We ran PBE on CoAgCu2 (P4/mmm) (at 7.5 GPa) and found that its unit cell dimension a is 2.632 Å, its unit cell dimension c is 7.272 Å, its volumetric mass density is 9.687 g/cm³, its mean nearest-neighbour (NN) spacing is 2.523 Å, its minimum distance from Co to its nearest neighbors is 2.486 Å and its longest center-to-vertex distance in the Co coordination polyhedron is 2.632 Å.
In the lab, Eu2Cd2As3 (C2/m) shows a = 16.402, b = 4.445, c = 12.311 Å (single crystal, single-crystal X-ray diffraction, on the paper's own axes). We ran PBE+U on Eu₂Cd₂As₃ (C2/m, #12) and found that its unit cell dimension a is 16.50 Å, its b-axis length is 4.490 Å, its unit cell dimension c is 12.43 Å and its lattice parameter β (conventional cell) is 126.5 °.